Simulation summary

crystal, symmetry, case, functional, average volume per atom [Å³/atom], observed
titanium tantalum molybdenum silicide Ti2TaMoSi4, "Pmm2, #25", biaxially strained by -1.5% in the (001) plane, PBE, 15.0, -
Na3Ni2F7, I4/mmm, -, PBE+U, 13.0, -
33R-carborundum, -, -, PBE, 10.5, SiC (P3m1): volume = 10.34 Å³/atom (diffraction)
cadmium mercury beryllium sulfide CdHgBe2S4, "P3m1, #156", +1.5% [0001] uniaxial strain, PET-OMat-S (machine-learned potential), 20.2, -
TiNiSi, F-43m, -, WC, 14.1, TiNiSi (Pnma): volume = 13.19 Å³/atom (diffraction)
Ta2V2CN3, C2/m, -, PBE, 9.8, -
Mo-Ni-Ga compound Mo2Ni9Ga3, "P-3m1, #164", -, PBE, 13.6, -
Li2K2AsBr, "R3m, #160", pressurized to 1 GPa, PBE+D4, 31.1, -
AlB2-type yttrium diboride, -, -, rSCAN, 12.1, volume = 11.98 Å³/atom (diffraction)
Rh-Co-Ni compound RhCo2Ni, "Pmm2, #25", +1.2% [010] uniaxial strain, PET-OMat-S (machine-learned potential), 11.9, -
Th-Ir compound ThIr5, "P6/mmm, #191", -, MACE-MPA-0 (machine-learned potential), 18.0, volume = 17.48 Å³/atom (diffraction)
Ti-Nb-Cu compound TiNbCu6, "Pmm2, #25", -, PBEsol, 12.8, -
strontium calcium niobium oxide SrCaNb2O6, "Imm2, #44", -, r2SCAN, 12.8, -
GeSi3, "P-6m2, #187", biaxially strained by -0.75% in the (11-20) plane, GFN1-xTB (tight binding), 22.3, -
Al2ZnCGe, "P3m1, #156", -, PBE, 16.9, -
monoclinic CoGe, C2/m, -2.4% biaxial strain in the (001) plane, PBEsol, 12.4, -